Computed values

CuSeS (space group P213) by r²SCAN => V/N 17.6 A^3/atom
CuBe2AlTe4 (space group I-4) by r2SCAN+rVV10 => V/N 24.6 A^3/atom
MgZnAs4 (space group F222) by r²SCAN => V/N 22.7 A^3/atom
InAlO3 (space group R3c) by r²SCAN => V/N 10.2 A^3/atom
La2BC2 (space group I4/mmm) by GGA-PBE => V/N 17.4 A^3/atom
AlSbO3 (space group P-31m) by r2SCAN+rVV10 => V/N 17.6 A^3/atom
AuZnGe (space group F-43m) by LDA => V/N 17.9 A^3/atom
HfGe (space group Fm-3m) by r²SCAN => V/N 19.8 A^3/atom
LiSCN (space group Pmn21) by r²SCAN => V/N 15.2 A^3/atom
W2MoPt (space group P21/m) by r²SCAN => V/N 15.6 A^3/atom
Pd2TeI2 (space group I41/amd) by r2SCAN+rVV10 => V/N 40.9 A^3/atom
Li2TeO3 (space group C2/c) by r2SCAN+rVV10 => V/N 13.1 A^3/atom [measured: Li2TeO3 (C2/m): volume 27.53 Å³/atom (diffraction)]
CsGe2F7 (space group P2) by r2SCAN+rVV10 => V/N 18.1 A^3/atom
Y3AlO (space group Pm-3m) by r²SCAN => V/N 21.0 A^3/atom
Ba2Ca2As (space group C2/m) by r²SCAN => V/N 46.5 A^3/atom
Lu4SeS4 (space group I4/m) by r²SCAN => V/N 21.9 A^3/atom
ScTiN (space group R-3m) by r²SCAN => V/N 14.0 A^3/atom
CsCu2SCl (space group R-3m) by HSE06 => V/N 36.5 A^3/atom
BaCdGa (space group P-6m2) by LDA => V/N 27.7 A^3/atom
PbGe3S4 (space group Pm) by vdW-DF-cx => V/N 21.4 A^3/atom
PmInSe2 (space group R-3m) by r²SCAN => V/N 30.0 A^3/atom
Cs2RbAg3As2 (space group R-3m) by r2SCAN+rVV10 => V/N 31.6 A^3/atom
Ba(ClO2)2 (space group C2) by r²SCAN => V/N 18.5 A^3/atom
GeP2Br2 (space group P21) by r2SCAN+rVV10 => V/N 26.9 A^3/atom